Simulation summary

DFT (PBE) gives ordered Ge0.125Si0.875 in P-43m a calculated E_g of 0.42 eV.
HSE06@PBE gives Nb2O5 in Pmmn ((010) biaxial strain, ε = +2.25%) a calculated E_g of 4.32 eV. When unstrained Nb2O5 (amorphous) is measured, the band gap is 3.4 eV.
r2SCAN meta-GGA predicts that Ta2Nb5VN8 in P3m1 has a calculated E_g of 0.00 eV.
HSEsol gives a sheet of ScAlO3 a calculated E_g of 3.74 eV.
DFT (PBEsol) gives Hg2ZnSe3 in P3m1 a calculated E_g of 0.00 eV.
HSE06@PBE gives ordered W0.5Mo0.5S2 in P-3m1 ((0001) biaxial strain, ε = +0.5%) a calculated E_g of 1.27 eV. As measured, unstrained W0.5Mo0.5S2 (alloy, P63/mmc) has a band gap of 1.4 eV (photoluminescence at ambient conditions).
DFT (PBEsol) gives a sheet of BiSbI6 a calculated E_g of 2.29 eV.
DFT (PBEsol) predicts that Co2PtPd2Ni3 in Pmm2 has a calculated E_g of 0.00 eV.
DFT (PBEsol) predicts that Zr5CN4 in C2/m ((100) biaxial strain, ε = -0.8%) has a calculated E_g of 0.00 eV.
DFT (PBEsol) predicts that Ca3CSe in Pm-3m (cell parameters taken from Ca3CTe) has a calculated E_g of 0.00 eV.
r2SCAN meta-GGA predicts that Mg4As2O9 in P-3c1 has a calculated E_g of 3.73 eV.
PBE+D3(BJ) gives ordered W0.75Mo0.25S2 in P-6m2 ((0001) biaxial strain, ε = +2.25%) a calculated E_g of 0.51 eV. When W0.75Mo0.25S2 (alloy, P63/mmc) is measured, the optical gap is 1.9 eV (1 layer, reflectance contrast at room temperature).
PBE+D3(BJ) predicts that WTiSSe3 in P3m1 (+3% biaxial (0001) strain at constant perpendicular cell length) has a calculated E_g of 0.00 eV.
HSE06 hybrid DFT predicts that ordered Al0.5Ga0.5As in Cm (ordered Cm structure with 44% unlike-atom pairs) has a calculated E_g of 1.72 eV.
PBE+D3(BJ) predicts that Sb2STe2 in R3m ((0001) biaxial strain, ε = +0.5%) (remark: doubtful: the k-points may have missed a band edge, or a crossing of bands) has a calculated E_g of 0.40 eV.
DFT (PBE) predicts that Nb3Ru6Co2Ni in Pmm2 has a calculated E_g of 0.00 eV.
DFT (PBEsol) gives ErNi2Si2 in I4/mmm (+1.5% biaxial strain in the (100) plane) a calculated E_g of 0.00 eV.
WC predicts that Pb2SSe in P4/mmm (+1% uniaxial strain along [001]) has a calculated E_g of 0.23 eV. When unstrained PbS0.5Se0.5 (alloy, Fm-3m) is measured, the band gap is 0.33 eV (300 K).
DFT (PBEsol) predicts that TaGeC2 in P6_3mc has a calculated E_g of 0.00 eV.
optB88-vdW predicts that BiAsTe in P3m1 (on the lattice of BiSbTe) has a calculated E_g of 0.00 eV.
DFT (PBEsol) predicts that Ag2TaNbO6 in R-3 has a calculated E_g of 1.37 eV.
HSE06@PBE gives Al4B3P7 in Cm (-0.5% biaxial strain in the (001) plane) a calculated E_g of 1.52 eV.
DFT-LDA predicts that ordered InP0.75As0.25 in R3m (remark: doubtful: the gap is so narrow that the bands may be crossed or inverted) has a calculated E_g of 0.07 eV.
PBE0@PBE gives GeBiSb3Te7 in P3m1 (-2.4% uniaxial strain along [1-100], other dimensions held) (remark: doubtful: the step to a band edge, which was taken from another method's bands, may not hold here) a calculated E_g of 0.66 eV.
r2SCAN+D3(BJ)-ATM predicts that KLiAu2S2 in Amm2 (+1.6% biaxial strain in the (001) plane) has a calculated E_g of 2.13 eV.
DFT (PBEsol) gives In3NP2 in Pm (-1.6% biaxial strain in the (001) plane) a calculated E_g of 0.00 eV.
HSE03 predicts that AlB3N2P2 in P-6m2 has a calculated E_g of 0.96 eV.
HSE06 hybrid DFT predicts that ordered TiSi0.5Ge0.5O4 in Imm2 ((001) biaxial strain, ε = -3%) has a calculated E_g of 3.27 eV.
GW (G0W0 from PBEsol) gives PbSiC2 in P3m1 a calculated E_g of 0.82 eV.
DFT (PBE) predicts that Sn2BiTaO6 in Pmm2 has a calculated E_g of 1.52 eV.
r2SCAN meta-GGA gives a sheet of Ta3SnS8 a calculated E_g of 0.00 eV.
DFT (PBEsol) predicts that SrHfSb2Te2 in P4mm (-0.75% biaxial strain in the (100) plane) has a calculated E_g of 0.00 eV.